{"compound": "Ag3AsSe3", "space_group": "No. 161", "system": "under biaxial strain of +0.75% in the (0001) plane", "method": "HSE06@PBE", "calculated minimum vertical band gap [eV]": 1.745}
{"compound": "BeMg4S5", "space_group": "No. 160", "method": "HSE", "calculated minimum vertical band gap [eV]": 4.580}
{"compound": "Ag2CdSe2SnTe2", "space_group": "No. 39", "method": "OFR2", "remark": "doubtful: it includes the strain energy of another functional's geometry", "energy relative to the Fmm2 ordering [meV/atom]": 55.85}
{"compound": "AsCuSr", "space_group": "No. 129", "method": "GGA-PBEsol", "bulk modulus B [GPa]": 57}
{"compound": "Ag5Pt3", "space_group": "No. 65", "system": "applied [100]–[010] shear of +6.75%", "method": "EAM (force field)", "strain energy [meV/atom]": 11.94, "shear stress τ [GPa]": 3.719}
{"compound": "S3Se3Sn2Ti", "space_group": "No. 146", "system": "lattice parameters set to HfSn2Se3S3 values", "method": "r²SCAN+D3(BJ)", "calculated VBM–CBM gap [eV]": 0.4}
{"compound": "F6NaRh", "space_group": "No. 148", "system": "under biaxial strain of -0.5% in the (0001) plane", "experiment": "unstrained F6NaRh (R-3): a = 5.24, c = 14.62 Å (powder XRD)", "method": "r²SCAN", "cell parameter along the c axis [Å]": 14.73, "⟨dNN⟩ [Å]": 1.921, "minimum first-shell coordination distance d_min of Na [Å]": 2.264, "largest Na–ligand distance in the first coordination shell [Å]": 2.264, "strain along the (0001) plane normal [%]": 0.470}
{"compound": "CoIn5La", "space_group": "No. 123", "system": "applied [100]–[001] shear of +2.25%", "method": "TM", "mean density of states in a window of roughly ±0.2 eV centred on EF [states/eV per atom]": 0.395}
{"compound": "V2MoO8", "space_group": "Cmm2", "method": "HSE", "remark": "doubtful: it includes the strain energy of another functional's geometry", "formation energy per atom [eV per atom]": -2.2}
{"compound": "Ni2Cu2Zn", "space_group": "R-3m", "method": "GGA-PBEsol", "lowest ω_opt(Γ) (< 0 if imaginary) [cm-1]": 73.42}
{"compound": "CsFeI3", "space_group": "P63/mmc", "system": "no spin", "method": "HSE", "unit-cell edge length a [Å]": 8.123, "cell parameter along the c axis [Å]": 6.706, "mass density [g/cm³]": 4.936, "⟨dNN⟩ [Å]": 2.970}
{"compound": "GeNbZn2", "space_group": "No. 123", "method": "PET-MAD-S 1.6 (machine-learned potential)", "C44 [GPa]": 69.96, "νH": 0.299, "longitudinal sound velocity vl (polycrystalline) [km s⁻¹]": 4.936, "transverse sound velocity vt of the polycrystalline aggregate [km s⁻¹]": 2.641, "θD from elastic constants [K]": 354.6}
{"compound": "P4Pb2SiSn", "space_group": "No. 82", "method": "PET-OMAD-S (machine-learned potential)", "lowest ω_opt(Γ) (< 0 if imaginary) [cm-1]": 26.48}
{"compound": "ferrocene (C10H10Fe)", "space_group": "No. 14", "system": "at a pressure of 2 GPa", "method": "evGW0@r²SCAN", "calculated VBM–CBM gap [eV]": 5.0}
{"compound": "La6UO12", "space_group": "R-3", "system": "+0.5% biaxial strain in the (0001) plane", "method": "r²SCAN+SOC", "remark": "doubtful", "hole effective mass (harmonic mean over directions) [m_0]": 4.822}
{"compound": "BaZnBiH", "space_group": "P3m1", "method": "optPBE-vdW", "formation energy per atom [eV per atom]": -0.6}
{"compound": "F6GeZn", "space_group": "No. 163", "method": "r²SCAN", "remark": "doubtful: two programs disagree under PBEsol", "hole effective mass (harmonic mean over directions) [m_0]": 5.485}
{"compound": "Nb3CrAl2Ge2", "space_group": "P3m1", "method": "DFT-LDA", "remark": "not the ground state", "magnetic moment per atom [μ_B/atom]": 0.1}
{"compound": "Ge2Se3Sn4Te3", "space_group": "No. 10", "method": "r²SCAN", "average volume per atom [A^3/atom]": 28}
{"compound": "LiLuO2", "space_group": "No. 141", "system": "+1.5% biaxial strain in (110), no Poisson relaxation", "method": "r²SCAN", "hole effective mass (harmonic mean over directions) [m_0]": 1.043, "strain energy [meV/atom]": 3.619, "mean in-plane normal stress in the tension-positive convention [GPa]": 3.927}
{"compound": "BiFe2LaO6", "space_group": "No. 31", "method": "HSE", "largest local spin magnetic moment μ_spin [Bohr magnetons]": 4.243}
{"compound": "Cd2ZnSe2Te", "space_group": "I-4m2", "method": "SevenNet-0 (machine-learned potential)", "remark": "without LO-TO splitting", "highest phonon wavenumber at q = 0 (without LO–TO splitting) [cm-1]": 181}
{"compound": "AsGa", "space_group": "No. 194", "system": "lattice parameters set to AlAs values", "experiment": "unstrained AsGa (F-43m): shear modulus = 47 GPa (polycrystal, 298 K), Young's modulus = 116 GPa", "method": "GFN1-xTB (tight binding)", "remark": "doubtful: it relaxed to a cell whose proportions differ from the given one's by over 8%", "G_Hill [GPa]": 31.81, "VRH Young's modulus [GPa]": 88.35, "C11 [GPa]": 159.6, "C12 [GPa]": 122.5, "C13 [GPa]": 103.9, "C33 [GPa]": 213.1}
{"compound": "Hg3Se5Sn3Te", "space_group": "No. 156", "method": "MACE-MPA-0 (machine-learned potential)", "lowest ω_opt(Γ) (< 0 if imaginary) [cm-1]": -36.01}
{"compound": "AuCsHgS2", "space_group": "No. 67", "method": "HSE", "calculated VBM–CBM gap [eV]": 2.5}
{"compound": "InIrMgNi", "space_group": "No. 216", "method": "r²SCAN", "average volume per atom [A^3/atom]": 15}
{"compound": "Cl3CoCs", "space_group": "No. 194", "method": "SCAN", "magnetic moment per atom [μ_B/atom]": 0.6}
{"compound": "C2Ga2Ta5Ti", "space_group": "No. 38", "method": "r²SCAN", "bulk modulus B [GPa]": 222}
{"compound": "CoO6Sr2U", "space_group": "No. 225", "method": "HSE", "average volume per atom [A^3/atom]": 14}
{"compound": "HfTa", "space_group": "No. 221", "system": "under biaxial strain of -1.5% in the (001) plane", "method": "r²SCAN", "remark": "doubtful", "strain energy [meV/atom]": -2.948}
{"compound": "CaCu2SSe3Si", "space_group": "No. 8", "method": "GGA-PBEsol", "average volume per atom [A^3/atom]": 22}
{"compound": "BrNSn", "space_group": "No. 166", "method": "SCAN+rVV10", "average volume per atom [A^3/atom]": 19}